First-principles data

When γ-TiCu (at 6 GPa) is calculated with PET-MAD-S 1.6 (machine-learned potential), the cell volume per atom is 14 Å³/atom. In experiments on TiCu (P4/nmm) at ambient pressure, the volume is 14.22 Å³/atom (diffraction).
We ran PET-OMAD-S (machine-learned potential) on the tantalum niobium phosphide TaNb2P3 (P-3m1, no. 164) and found that its cell volume per atom is 16 Å³/atom.
We ran MACE-MPA-0 (machine-learned potential) on intermetallic LaNiInGa (Cmmm, no. 65) and found that its cell volume per atom is 22 Å³/atom.
We ran AM05 on cuprite red copper oxide and found that its cell volume per atom is 13 Å³/atom. When it is measured, the volume is 12.97 Å³/atom (diffraction).
We ran Stillinger-Weber (force field) on the cadmium mercury selenide CdHgSe2 (Pmn2_1, no. 31) and found that its cell volume per atom is 28 Å³/atom.
We ran r2SCAN meta-GGA on the molybdenum niobium nitride MoNb2N3 (P-3m1, no. 164) and found that its cell volume per atom is 11 Å³/atom.
When Ag1 Ca1 O4 P1 (Cmcm, no. 63) is calculated with GGA-PBEsol, the cell volume per atom is 13 Å³/atom.
We ran r2SCAN meta-GGA on Ge1 Pd1 Pt1 Si1 (P2_1/m, no. 11) (-0.5% biaxial strain in the (100) plane) and found that its cell volume per atom is 16 Å³/atom.
When the tantalum niobium molybdenum carbide Ta2Nb3MoC6 (P3m1, no. 156) is calculated with PET-OMAD-S (machine-learned potential), the cell volume per atom is 11 Å³/atom.
We ran DFT-LDA on Si3P4 (I-43d) and found that its cell volume per atom is 18 Å³/atom.
We ran GGA-PBEsol on the lead strontium titanium oxide Pb2SrTi3O9 (Amm2, no. 38) and found that its cell volume per atom is 12 Å³/atom.
We ran SevenNet-0+D3(BJ) (machine-learned potential) on InTe (indium(II) telluride) (P6_3/mmc, no. 194) and found that its cell volume per atom is 36 Å³/atom. When InTe (Fm-3m) is measured, the volume is 29.22 Å³/atom (diffraction).
We ran r2SCAN meta-GGA on cubic KBH4 (F-43m) (-2% uniaxial strain along [110]) and found that its cell volume per atom is 12 Å³/atom. Measurements on unstrained KBH4 (P42/nmc) find a volume of 12.01 Å³/atom (diffraction).
We ran PET-OMat-S (machine-learned potential) on tetragonal strontium hafnium oxide (+1.5% biaxial strain in the (001) plane) and found that its cell volume per atom is 14 Å³/atom.
We ran GGA-PBE on the sodium hafnium tungsten oxide Na2HfWO6 (C2, no. 5) and found that its cell volume per atom is 14 Å³/atom.
We ran MACE-MPA-0 (machine-learned potential) on CoAu2AgSn4 (P2/m) (+0.5% uniaxial strain along [010]) and found that its cell volume per atom is 22 Å³/atom.